{"formula": "Hg4 Mg1 Se7 Zn2", "sg": "No. 44", "xc": "DFT-HSE06", "computed direct gap Eg,dir [eV]": 0.747}
{"formula": "Ta2Ir2Zn", "sg": "P4/mbm", "xc": "TM", "remark": "doubtful: it includes the strain energy of another functional's geometry", "formation enthalpy [eV/atom]": -0.30}
{"formula": "cubic SrTiO3", "sg": "No. 221", "case": "+2.4% biaxial strain in the (111) plane, other dimensions held", "xc": "mBEEF", "computed direct gap Eg,dir [eV]": 2.469, "measured": "unstrained SrTiO3 (perovskite, Pm-3m): smallest direct gap = 3.75 eV (ellipsometry)"}
{"formula": "C2H8N4O3", "sg": "No. 14", "case": "at 2 GPa", "xc": "PET-OMat-S+D3(BJ) (machine-learned potential)", "remark": "without LO-TO splitting", "highest Γ-point phonon frequency [cm-1]": 3443}
{"formula": "Pd1 Pt1 Si2", "sg": "No. 99", "case": "+0.5% uniaxial strain along [100]", "xc": "HSE03", "volume [A^3/atom]": 14.3}
{"formula": "Co10 Mn8 Ni1 Pd1", "sg": "No. 139", "case": "+2.4% biaxial strain in the (001) plane, other dimensions held", "xc": "DFT-r2SCAN", "DOS within ~0.4 eV of EF [states/eV per atom]": 0.901, "spin polarization near the Fermi level [%]": 14.93, "largest on-site spin moment [Bohr magnetons]": 3.101}
{"formula": "Al1 Fe4 Hf3", "sg": "No. 166", "xc": "r²SCAN+rVV10", "volume [A^3/atom]": 14.1}
{"formula": "C3 I3 P3", "sg": "No. 167", "case": "at 3 GPa", "xc": "r²SCAN+D3(BJ)", "hole effective mass (harmonic mean over directions) [m₀]": 0.936}